First-principles data

Q: What does hybrid DFT (HSE06) give for substitutional Gd on the Ba site in cubic perovskite BZO (12.5% Gd)?
A: The theoretical widest DOS gap near the Fermi level E$_F$ is 4.807 eV and the theoretical energy gap between occupied and unoccupied states is 0.000 eV.
Experiment gives undoped BaZrO3 (perovskite, Pm-3m) a band gap of 5.0 eV (powder, optical spectroscopy).

Q: What does DD-PBE0 give for K4RhO5 in I4?
A: The theoretical widest DOS gap near the Fermi level E$_F$ is 2.821 eV, the theoretical energy gap between occupied and unoccupied states is 2.821 eV and the largest on-site spin moment is 1.319 μB.

Q: What does hybrid DFT (HSE06) give for substitutional H on the O site (next to 1 Mo) in copper(II) molybdate-III in P-1 (1 in 16) (remark: not the ground state)?
A: The theoretical widest DOS gap near the Fermi level E$_F$ is 1.892 eV, the theoretical energy gap between occupied and unoccupied states is 0.000 eV, the net spin magnetic moment per cell is 3 μB and the largest on-site spin moment is 0.707 μB.

Q: What does TPSSh give for BaYF$_5$ in P4/mmm?
A: The theoretical widest DOS gap near the Fermi level E$_F$ is 7.976 eV and the theoretical energy gap between occupied and unoccupied states is 7.976 eV.

Q: What does hybrid DFT (HSE06) give for CsHgFCl$_2$ in P2$_1$/m?
A: The theoretical widest DOS gap near the Fermi level E$_F$ is 4.063 eV and the theoretical energy gap between occupied and unoccupied states is 4.063 eV.

Task: estimate the hybrid DFT (HSE06) result for In$_8$PCAs$_6$ in Amm2 (far pair).
Answer: theoretical widest DOS gap near the Fermi level E$_F$ 0.395 eV and theoretical energy gap between occupied and unoccupied states 0.000 eV

Q: What does DFT (r2SCAN) give for substitutional Cr on the Mg site in NiAs-type magnesium telluride in P6$_3$/mmc (1 in 24)?
A: The theoretical widest DOS gap near the Fermi level E$_F$ is 0.848 eV and the theoretical energy gap between occupied and unoccupied states is 0.000 eV.
In the lab, undoped MgTe (F-43m) shows a band gap of 3.67 eV (2 K).

Q: What does DFT (r2SCAN) give for substitutional Fe on the Pb site (site 2 of 2) in lead tetroxide in Pbam (1 in 12) (remark: doubtful)?
A: The theoretical widest DOS gap near the Fermi level E$_F$ is 0.538 eV.
As measured, undoped Pb3O4 (red lead, P42/mbc) has a band gap of 2.14 eV.

Task: estimate the DFT (LDA) result for Te substituting for P (next to 4 Al) in In2Al5P3As4 in R3m (1 in 9).
Answer: theoretical widest DOS gap near the Fermi level E$_F$ 1.058 eV and theoretical energy gap between occupied and unoccupied states 0.000 eV

Q: What does GW (G₀W₀@r2SCAN) give for KZnP in P6$_3$/mmc?
A: The theoretical widest DOS gap near the Fermi level E$_F$ is 1.820 eV and the theoretical energy gap between occupied and unoccupied states is 1.820 eV.

Q: What does hybrid DFT (HSE06) give for In$_3$Ga$_4$AlSb$_8$ in Pm?
A: The theoretical widest DOS gap near the Fermi level E$_F$ is 0.441 eV and the theoretical energy gap between occupied and unoccupied states is 0.441 eV.

Q: What does evGW0@r2SCAN give for ZrPtS3Te in P3m1 (remark: doubtful)?
A: The theoretical widest DOS gap near the Fermi level E$_F$ is 0.735 eV and the theoretical energy gap between occupied and unoccupied states is 0.735 eV.